CuLaSbS (space group R-3m) by MACE-MPA-0 (machine-learned potential) → V/N 25.5 Å³ per atom
C5H5NO3S (space group P2_1/c), at 6 GPa by PET-OMat-S+D3(BJ) (machine-learned potential) → V/N 8.1 Å³ per atom; vs expt.: C5H5NO3S (P21/c) at ambient pressure: volume 10.26 Å³/atom (298 K, diffraction)
C2N4O4Te3 (space group C2/c) by r2SCAN+D3(BJ) → V/N 17.5 Å³ per atom
C4H11NO2S (space group Pmn2_1) by r2SCAN+D3(BJ) (remark: doubtful: two programs disagree under rVV10) → V/N 8.4 Å³ per atom; vs expt.: volume 8.89 Å³/atom (100 K, diffraction)